We ran BLYP on barium metatantalate (No. 162) (under biaxial strain of +1.6% in the (0001) plane) and found that its computed lowest direct bandgap is 3.928 eV. Experiment gives unstrained BaTa2O6 (tetragonal, P4/mbm) a band gap of 3.8 eV.

We ran mBEEF on YGaF6 (Fm-3m) and found that its computed lowest direct bandgap is 7.338 eV.

We ran WC on zinc-blende cadmium(II) selenide (+3% equibiaxial strain in (111), other strain components zero) and found that its computed lowest direct bandgap is 0.368 eV. As measured, unstrained CdSe (sphalerite, F-43m) has a band gap of 1.7 eV (300 K, direct).

We ran HSE12 on K$_{3}$BrI$_{2}$ (No. 164) and found that its computed lowest direct bandgap is 5.129 eV.

We ran r2SCAN+D3(BJ) on carbon disulphide (No. 167) (under 4 GPa pressure) and found that its computed lowest direct bandgap is 2.456 eV.

We ran HSE06 on Hg4Be3Se2Te5 (R3m) and found that its computed lowest direct bandgap is 0.327 eV and its harmonic mean of the directional hole effective masses is 0.165 m_e.

When InGa$_{2}$AlP$_{4}$ (No. 111) (under biaxial strain of -0.5% in the (001) plane) is calculated with r2SCAN, the computed lowest direct bandgap is 1.856 eV.

When Li2AgInCl6 (R3) is calculated with MN15-L, the computed lowest direct bandgap is 3.093 eV.

We ran PBEsol+D3(BJ) on LiAg2SbS4 (I-4) (-0.5% uniaxial strain along [110]) and found that its computed lowest direct bandgap is 0.841 eV.

We ran GW (G₀W₀@PBEsol) on zinc telluride (+1.5% [110]/[001] shear strain) and found that its computed lowest direct bandgap is 2.091 eV. In the lab, unstrained ZnTe (F-43m) shows a band gap of 2.39 eV (2 K).

When KCuF$_{2}$ (No. 166) is calculated with evGW0@r2SCAN, the computed lowest direct bandgap is 6.172 eV.

When 2H-BaNiO3 (P63/mmc) (-1.5% biaxial strain in the (10-10) plane) is calculated with LDA, the computed lowest direct bandgap is 1.079 eV.

When pentalithium aluminate (No. 10) is calculated with GW (G₀W₀@r2SCAN), the computed lowest direct bandgap is 8.037 eV.

When Sn2TaNbO7 (Cm) is calculated with HSE06, the computed lowest direct bandgap is 2.759 eV.

When ordered AlP$_{0.75}$As$_{0.25}$ (No. 156) is calculated with PBEsol+D3(BJ), the computed lowest direct bandgap is 2.022 eV.

We ran HSE06 on Mg2CdHg4S7 (R3m) (+1% biaxial strain in the (0001) plane) and found that its computed lowest direct bandgap is 1.079 eV, its strain energy per atom is 1.610 meV atom⁻¹ and its mean in-plane stress σ$_{∥}$ (positive = tensile) is 1.031 GPa.

We ran r2SCAN on LiVTe$_{2}$ (No. 194) (under biaxial strain of +2% in the (0001) plane) (remark: doubtful: the gap is so narrow that the bands may be crossed or inverted) and found that its computed lowest direct bandgap is 0.407 eV.

When ordered Mg$_{0.5}$Zn$_{0.5}$O (No. 59) (+3% equibiaxial strain in (100), other strain components zero) is calculated with MN12-SX, the computed lowest direct bandgap is 4.375 eV. As measured, Mg0.5Zn0.5O (alloy, P63mc) has a band gap of 4.5 eV (film).

When SnGeCO$_{6}$ (No. 149) is calculated with HSE06, the computed lowest direct bandgap is 3.107 eV.

When CuScSiTe4 (I-4) is calculated with LDA, the computed lowest direct bandgap is 1.123 eV.

We ran MS2 on zinc tin diphosphide (No. 115) (under biaxial strain of -1% in the (001) plane) and found that its computed lowest direct bandgap is 1.048 eV. Measurements on unstrained ZnSnP2 (chalcopyrite, I-42d) find a band gap of 1.66 eV (at Γ).

When K$_{3}$RbIn$_{2}$Sb$_{2}$ (No. 6) is calculated with HISS, the computed lowest direct bandgap is 0.903 eV.

When Mg2Hg2Se3Te (R3m) (-2% biaxial strain in the (11-20) plane) is calculated with r2SCANh, the computed lowest direct bandgap is 0.808 eV, the strain energy per atom is 5.359 meV atom⁻¹ and the mean in-plane stress σ$_{∥}$ (positive = tensile) is -1.453 GPa.

We ran M06-2X on GaAl5Sb6 (P3m1) and found that its computed lowest direct bandgap is 3.581 eV.